DFT results

PBEsol run on FeMnSr2O6 [P4/mmm], -0.8% equibiaxial strain in (100) finished: volume = 11 Å³ per atom
RPBE run on NiPdSi2 [P4mm] finished: volume = 13 Å³ per atom
PET-MAD-S 1.6 (machine-learned potential) run on Ti2CN [R-3m], [0001] axis strained uniaxially by +1.6% finished: volume = 10 Å³ per atom
PET-OMat-S (machine-learned potential) run on Ga5SbAs4 [R3m] finished: volume = 25 Å³ per atom
MACE-MPA-0 (machine-learned potential) run on LiK3Cs2O2Te [P-4m2] finished: volume = 34 Å³ per atom
PET-MAD-S 1.6 (machine-learned potential) run on Al5In2BN8 [P3m1], at 3 gigapascals finished: volume = 11 Å³ per atom
PET-OMat-S (machine-learned potential) run on Al3Ta2C4 [P63/mmc], at 5 gigapascals finished: volume = 11 Å³ per atom
SevenNet-l3i5+D3(BJ) (machine-learned potential) run on SnZnCu2S3Se [P1], P1 ordering, 42% unlike pairs finished: volume = 20 Å³ per atom
PET-OMAD-S (machine-learned potential) run on wurtzite InN [P63mc], -0.75% biaxial strain in the (0001) plane finished: volume = 15 Å³ per atom [expt.: unstrained InN (P63mc): volume 15.39 Å³/atom (diffraction)]
PBEsol run on wurtzite gallium monophosphide finished: volume = 20 Å³ per atom [expt.: GaP (F-43m): volume 20.24 Å³/atom (diffraction)]
optB86b-vdW run on AlInPSb [P3m1] finished: volume = 27 Å³ per atom
PBE+D3(BJ) run on TaScSe2Te2 [P3m1] finished: volume = 25 Å³ per atom